{"compound": "Al5AsSb4", "space_group": "R3m", "method": "HSE06", "lattice constant a [Å]": 4.295, "lattice constant c [Å]": 52.64, "density [g/cm³]": 4.128, "mean distance to the nearest neighbour [Å]": 2.605, "shortest distance from As to its first shell of neighbours [Å]": 2.471, "longest distance from As to its first shell of neighbours [Å]": 2.579}
{"compound": "LaLuCu2O2Se2", "space_group": "P4mm, #99", "method": "r2SCAN", "lattice constant a [Å]": 3.933, "lattice constant c [Å]": 8.774, "density [g/cm³]": 7.721, "mean distance to the nearest neighbour [Å]": 2.370, "shortest distance from Se to its first shell of neighbours [Å]": 2.483, "longest distance from Se to its first shell of neighbours [Å]": 2.516}
{"compound": "Ca2PtAuP2", "space_group": "P-6m2, #187", "system": "+3% (001) biaxial strain", "method": "r2SCAN", "lattice constant a [Å]": 4.093, "lattice constant c [Å]": 8.533, "density [g/cm³]": 6.988, "mean distance to the nearest neighbour [Å]": 2.613, "shortest distance from Pt to its first shell of neighbours [Å]": 2.371, "longest distance from Pt to its first shell of neighbours [Å]": 2.406}
{"compound": "V2W2CN3", "space_group": "Pmm2", "method": "r2SCAN", "lattice constant a [Å]": 2.760, "lattice constant b [Å]": 2.835, "lattice constant c [Å]": 9.724, "density [g/cm³]": 11.43, "mean distance to the nearest neighbour [Å]": 2.114}
{"compound": "beta-nickel monoaluminide", "method": "r2SCAN", "lattice constant a [Å]": 2.863, "density [g/cm³]": 6.063, "mean distance to the nearest neighbour [Å]": 2.479, "shortest distance from Ni to its first shell of neighbours [Å]": 2.479, "longest distance from Ni to its first shell of neighbours [Å]": 2.479, "measured": "a = 2.887 Å (B2), density 5.9 g/cm³ (B2, approximate)"}
{"compound": "LiNi2P2", "space_group": "I4/mmm, #139", "system": "+1.5% (001) biaxial strain", "method": "r2SCAN", "lattice constant a [Å]": 3.795, "lattice constant c [Å]": 9.025, "density [g/cm³]": 4.758, "mean distance to the nearest neighbour [Å]": 2.339, "shortest distance from P to its first shell of neighbours [Å]": 2.169, "longest distance from P to its first shell of neighbours [Å]": 2.230, "measured": "unstrained LiNi2P2 (I4/mmm): a = 3.764, c = 9.202 Å (diffraction)"}
{"compound": "Au3Ag4", "space_group": "Immm", "system": "+1.2% uniaxial strain along [010]", "method": "r2SCAN", "lattice constant a [Å]": 2.866, "lattice constant b [Å]": 4.202, "lattice constant c [Å]": 20.23, "density [g/cm³]": 13.94, "mean distance to the nearest neighbour [Å]": 2.866, "shortest distance from Ag to its first shell of neighbours [Å]": 2.866}
{"compound": "Mg2Sc2Ni", "space_group": "I4/mmm, #139", "system": "-1% (001) biaxial strain", "method": "r2SCAN", "lattice constant a [Å]": 3.174, "lattice constant c [Å]": 19.90, "density [g/cm³]": 3.268, "mean distance to the nearest neighbour [Å]": 2.877, "shortest distance from Ni to its first shell of neighbours [Å]": 2.711, "longest distance from Ni to its first shell of neighbours [Å]": 2.711}
{"compound": "In2AlAsSb2", "space_group": "I-4m2, #119", "method": "r2SCAN", "lattice constant a [Å]": 4.438, "lattice constant c [Å]": 18.87, "density [g/cm³]": 5.138, "mean distance to the nearest neighbour [Å]": 2.678}
{"compound": "SrAuIn2Ge", "space_group": "I4mm, #107", "system": "-0.5% uniaxial deformation along [110]", "method": "r2SCAN", "lattice constant a [Å]": 4.545, "lattice constant c [Å]": 11.89, "density [g/cm³]": 7.935, "mean distance to the nearest neighbour [Å]": 2.810, "shortest distance from Au to its first shell of neighbours [Å]": 2.519, "longest distance from Au to its first shell of neighbours [Å]": 2.799}
{"compound": "WFeIrRh", "space_group": "I-4m2, #119", "method": "r2SCAN", "lattice constant a [Å]": 3.869, "lattice constant c [Å]": 7.440, "density [g/cm³]": 15.95, "mean distance to the nearest neighbour [Å]": 2.684}
{"compound": "Rb2AsOF5", "space_group": "I4mm, #107", "system": "-1% (110) biaxial strain", "method": "r2SCAN", "lattice constant a [Å]": 5.905, "lattice constant c [Å]": 8.902, "density [g/cm³]": 3.819, "mean distance to the nearest neighbour [Å]": 2.036, "shortest distance from Rb to its first shell of neighbours [Å]": 2.987, "longest distance from Rb to its first shell of neighbours [Å]": 3.146}
{"compound": "RhAg4", "space_group": "I4/m", "method": "r2SCAN", "lattice constant a [Å]": 6.361, "lattice constant c [Å]": 4.070, "density [g/cm³]": 10.78, "mean distance to the nearest neighbour [Å]": 2.830, "shortest distance from Rh to its first shell of neighbours [Å]": 2.844, "longest distance from Rh to its first shell of neighbours [Å]": 2.853}
{"compound": "Mg2SiO4 (dimagnesium silicate)", "space_group": "Cmc2_1, #36", "method": "r2SCAN", "lattice constant a [Å]": 2.764, "lattice constant b [Å]": 9.376, "lattice constant c [Å]": 9.365, "density [g/cm³]": 3.850, "mean distance to the nearest neighbour [Å]": 1.846, "measured": "Mg2SiO4 (olivine, Pnma): density 3.224 g/cm³ (single crystal, 298 K, bulk density of crystal)"}
{"compound": "In2BiSbS2", "space_group": "Cm, #8", "system": "-3% uniaxial deformation along [010]", "method": "r2SCAN+D3(BJ)", "lattice constant a [Å]": 12.27, "lattice constant b [Å]": 3.916, "lattice constant c [Å]": 7.923, "density [g/cm³]": 5.867, "mean distance to the nearest neighbour [Å]": 2.634, "shortest distance from In to its first shell of neighbours [Å]": 2.542}
{"compound": "V3Cu", "space_group": "Cmmm, #65", "method": "r2SCAN", "lattice constant a [Å]": 3.086, "lattice constant b [Å]": 3.908, "lattice constant c [Å]": 8.499, "density [g/cm³]": 7.011, "mean distance to the nearest neighbour [Å]": 2.490}